{"compound": "Y2CS", "space_group": "R-3m", "method": "r2SCAN meta-GGA", "remark": "doubtful: the gap is so narrow that the bands may be crossed or inverted", "computed band gap [eV]": 0.12}
{"compound": "SrZrCu2", "space_group": "P4/mmm, No. 123", "method": "PET-OMat-S (machine-learned potential)", "compression modulus [GPa]": 56}
{"compound": "TaNO", "space_group": "C2/m", "system": "-2.4% biaxial strain in the (100) plane", "expt.": "unstrained TaNO (C2/m): smallest direct gap 2.59 eV (powder, optical)", "method": "HSE06 hybrid DFT", "computed lowest direct bandgap [eV]": 3.531}
{"compound": "TaAl2", "space_group": "P6/mmm, No. 191", "method": "EAM (force field)", "remark": "doubtful: it relaxed to a cell whose proportions differ from the given one's by over 8%", "softest optical mode frequency at q = 0 (negative if unstable) [cm^-1]": 74.83}
{"compound": "CuAl2AsTe2", "space_group": "I-4m2", "method": "HSE06 hybrid DFT", "computed band gap [eV]": 1.73}
{"compound": "Fe3Pd2", "space_group": "I4/mmm, No. 139", "method": "DFT (PBEsol)", "average volume per atom [Å3/atom]": 12.8}
{"compound": "GaInNAs", "space_group": "Pmn21, No. 31", "method": "HSE06 hybrid DFT", "average volume per atom [Å3/atom]": 18.7}
{"compound": "Cd6Te5Se", "space_group": "Cm, No. 8", "system": "+2.25% (010) biaxial strain, out-of-plane dimension fixed", "method": "MACE-MPA-0 (machine-learned potential)", "softest optical mode frequency at q = 0 (negative if unstable) [cm^-1]": 28.32}
{"compound": "MoSi2C3", "space_group": "P63mc", "method": "MS-PBEl", "formation energy per atom [eV atom⁻¹]": 0.14}
{"compound": "Ca2Zn2Al", "space_group": "Immm, No. 71", "method": "SCAN+rVV10", "remark": "doubtful: it includes the strain energy of another functional's geometry", "formation energy per atom [eV atom⁻¹]": -0.34}
{"compound": "BaAgAuF6", "space_group": "C2, No. 5", "method": "r2SCAN meta-GGA", "average volume per atom [Å3/atom]": 17.3}
{"compound": "GaAl3P2Bi2", "space_group": "R3m, No. 160", "method": "DFT (PBEsol)", "average volume per atom [Å3/atom]": 25.7}
{"compound": "LaSc3", "space_group": "P-6m2, No. 187", "method": "DFT (PBEsol)", "elastic Debye temperature θ_D [K]": 254.9}
{"compound": "NaReCl6", "space_group": "R-3", "method": "rev-vdW-DF2", "remark": "doubtful: it includes the strain energy of another functional's geometry", "formation energy per atom [eV atom⁻¹]": -1.01}
{"compound": "Li2PdIn", "space_group": "F-43m", "method": "HISS", "N(E) within ~0.2 eV of E_F [states/eV per atom]": 0.306, "mean carrier speed at the Fermi energy [10⁵ m/s]": 10.99}
{"compound": "Nb3Co2In3", "space_group": "P-62m", "method": "HSE06 hybrid DFT", "softest optical mode frequency at q = 0 (negative if unstable) [cm^-1]": -514.9}
{"compound": "Al7PAs6", "space_group": "R3m, No. 160", "method": "GFN1-xTB (tight binding)", "average volume per atom [Å3/atom]": 21.6}
{"compound": "CaInSeS", "space_group": "R3m", "method": "PET-MAD-S 1.6 (machine-learned potential)", "remark": "without LO-TO splitting", "ω_max(Γ) [cm^-1]": 224}
{"compound": "In4AlSb5", "space_group": "I-4m2", "method": "r2SCAN meta-GGA", "computed band gap [eV]": 0.37}
{"compound": "Cs2NaP", "space_group": "P63/mmc, No. 194", "method": "SevenNet-l3i5 (machine-learned potential)", "formation energy per atom [eV atom⁻¹]": -0.24}
{"compound": "YWO4", "space_group": "Cmmm, No. 65", "system": "-2% isotropic strain within the (001) plane", "method": "r2SCAN meta-GGA", "remark": "without LO-TO splitting", "ω_max(Γ) [cm^-1]": 851}
{"compound": "Ti2S4Br3Cl", "space_group": "P1", "method": "HSE06+D3(BJ)", "formation energy per atom [eV atom⁻¹]": -1.29}
{"compound": "CrCdInF6", "space_group": "P312", "system": "on the lattice of MoCdInF6", "method": "HSE06 hybrid DFT", "remark": "without LO-TO splitting", "ω_max(Γ) [cm^-1]": 494}
{"compound": "indium(I) selenide", "space_group": "P-3m1, No. 164", "system": "-1.5% isotropic strain within the (11-20) plane", "method": "MACE-MPA-0 (machine-learned potential)", "remark": "without LO-TO splitting", "ω_max(Γ) [cm^-1]": 103}
{"compound": "Sc3Ru3Ge2Si", "space_group": "P-62m", "method": "SCAN", "N(E) within ~0.2 eV of E_F [states/eV per atom]": 0.246}
{"compound": "2H-tungsten diselenide", "space_group": "P63/mmc, No. 194", "system": "+4.5% isotropic strain within the (0001) plane", "method": "GFN1-xTB (tight binding)", "strain energy [meV/atom]": 44.40, "avg. in-plane stress (+ = tension) [GPa]": 7.813}
{"compound": "YTi2Ru3", "space_group": "P4/mmm, No. 123", "method": "mBEEF", "N(E) within ~0.2 eV of E_F [states/eV per atom]": 0.317}
{"compound": "MgZn2C3N6", "space_group": "C2/m, No. 12", "method": "PET-MAD-S 1.6 (machine-learned potential)", "transverse elastic wave velocity in the polycrystal [km/s]": 3.334, "elastic Debye temperature θ_D [K]": 506.6}
{"compound": "ordered GaP0.5As0.5", "space_group": "P3m1, No. 156", "system": "-0.5% isotropic strain within the (0001) plane", "expt.": "GaP0.5As0.5 (alloy, F-43m): smallest direct gap 2.04 eV (polycrystal, 1e+17 carriers per cm³, 300 K, electroreflectance)", "method": "HSE06 hybrid DFT", "computed lowest direct bandgap [eV]": 1.776}
{"compound": "Li2CdF6", "space_group": "Fm-3m, No. 225", "method": "HSE06 hybrid DFT", "remark": "without LO-TO splitting", "ω_max(Γ) [cm^-1]": 526}
{"compound": "Sc2AsTe", "space_group": "R-3m, No. 166", "method": "RPA@r2SCAN", "formation energy per atom [eV atom⁻¹]": -1.43}
{"compound": "ScAl3N4", "space_group": "R3m", "system": "+0.75% biaxial strain in the (0001) plane", "method": "DFT (PBEsol)", "strain energy [meV/atom]": 1.583, "avg. in-plane stress (+ = tension) [GPa]": 2.936}